Computed values

| formula | symmetry | system | theory | remark | result | observed |
|---|---|---|---|---|---|---|
| TiIrP | F-43m | - | DFT (LDA) | - | calculated direct gap E_g,dir 1.363 eV | - |
| Hg2Zn4S5Se | R3m | under biaxial strain of +2% in the (0001) plane, other dimensions fixed | hybrid DFT (HSE06) | - | calculated direct gap E_g,dir 1.495 eV; elastic strain energy 7.973 meV per atom; average in-plane stress (tensile positive) 2.732 GPa | - |
| CsMgSbBr6 | P312 | pressure: 6 GPa | hybrid DFT (HSE06) | - | calculated direct gap E_g,dir 3.208 eV | - |
| Mg5SSe4 | Immm | +2.4% uniaxial strain along [010] | DFT (r2SCAN) | - | calculated direct gap E_g,dir 2.576 eV | - |
| Pb6SSe4Te | P3m1 | - | DFT (PBEsol) | - | calculated direct gap E_g,dir 0.264 eV | - |
| RbHS | Cmcm | (001) biaxial strain, ε = -1% | RS-DDH | - | calculated direct gap E_g,dir 5.654 eV | - |
| Mg4HfGe3O12 | P-1 | - | hybrid DFT (HSE06) | - | calculated direct gap E_g,dir 5.063 eV | - |
| TlTeH | P-1 | under biaxial strain of +1.6% in the (100) plane, other dimensions fixed | hybrid DFT (HSE06) | - | calculated direct gap E_g,dir 0.693 eV | - |
| CaZrF6 | C2/m | fixed CaTiF6 cell | DSH | - | calculated direct gap E_g,dir 14.00 eV | - |
| HfPtS3Se | Cm | - | HISS | - | calculated direct gap E_g,dir 2.304 eV | - |
| RbLi2YCl6 | R-3 | - | TASK | - | calculated direct gap E_g,dir 7.075 eV | - |
| InGa2P2As | I-4m2 | +2.4% biaxial strain in the (001) plane | SCAN0 | - | calculated direct gap E_g,dir 1.990 eV | - |
| ordered AlAs0.25Sb0.75 | Pmm2 | - | hybrid DFT (HSE06) | - | calculated direct gap E_g,dir 1.447 eV | - |
| BaRuNiO6 | P312 | - | DFT (PBEsol) | doubtful: the gap is so narrow that the bands may be crossed or inverted | calculated direct gap E_g,dir 0.186 eV | - |
| LiCa2AgI6 | R3 | - | PBEsol0+SOC | - | calculated direct gap E_g,dir 4.611 eV | - |
| AuF | I41/amd | - | HSE06@PBE | - | calculated direct gap E_g,dir 1.350 eV | - |
| ordered In0.2Ga0.2Al0.6P | Imm2 | (001) biaxial strain, ε = +0.5% | HISS | - | calculated direct gap E_g,dir 2.601 eV | - |
| AgSnGaF6 | P3 | - | hybrid DFT (HSE06) | - | calculated direct gap E_g,dir 5.276 eV | - |
| BeCu2SiS4 | I-42m | - | DFT (LDA) | - | calculated direct gap E_g,dir 1.459 eV | - |
| MgSbO2F | P21/m | -1% [001] uniaxial strain | r2SCANh | - | calculated direct gap E_g,dir 4.921 eV | - |
| Rb2AuCuTe2 | C2/m | - | B1WC | - | calculated direct gap E_g,dir 2.462 eV | - |
| BaCdO2 | P3121 | - | hybrid DFT (HSE06) | - | calculated direct gap E_g,dir 2.996 eV | - |
| SnCdTe2 | P3m1 | (0001) biaxial strain, ε = +1.5% | HSEsol | - | calculated direct gap E_g,dir 0.339 eV | - |
| TiO2 | Ibam | - | DD-r2SCANH | - | calculated direct gap E_g,dir 6.741 eV | TiO2 (anatase, I41/amd): smallest direct gap 3.98 eV (experiment quoted from earlier work) |
| ordered Rb0.5Cs0.5ScSe2 | P-6m2 | fixed RbCsSc2S4 cell | hybrid DFT (HSE06) | - | calculated direct gap E_g,dir 3.021 eV | - |
| CaZn2P2 | P-3m1 | - | DD-PBE0 | - | calculated direct gap E_g,dir 1.649 eV | - |
| ε-FeSi | P213 | (001) biaxial strain, ε = +3% | mBJ | - | calculated direct gap E_g,dir 0.343 eV | unstrained FeSi (cubic FeSi (B20), P213): smallest direct gap 0.07 eV (single crystal, 7 K, spectroscopic ellipsometry) |
| Ge2N2O | Cmc21 | +2% [010] uniaxial strain | BLYP | - | calculated direct gap E_g,dir 2.222 eV | - |
| Na2TaBiO6 | R3 | (10-10) biaxial strain, ε = -1.6% | mBJ | - | calculated direct gap E_g,dir 2.768 eV | - |
| ordered Cd0.25Hg0.25Zn0.5S | R3m | -4.5% [11-20] uniaxial strain | DD-r2SCANH | - | calculated direct gap E_g,dir 1.840 eV | - |
| ZnInGaSnN4 | Pm | - | hybrid DFT (HSE06) | - | calculated direct gap E_g,dir 0.714 eV | - |
| ordered Mg0.5Zn0.5S0.25Se0.75 | R3m | - | GW (G₀W₀@HSE06) | - | calculated direct gap E_g,dir 3.377 eV | - |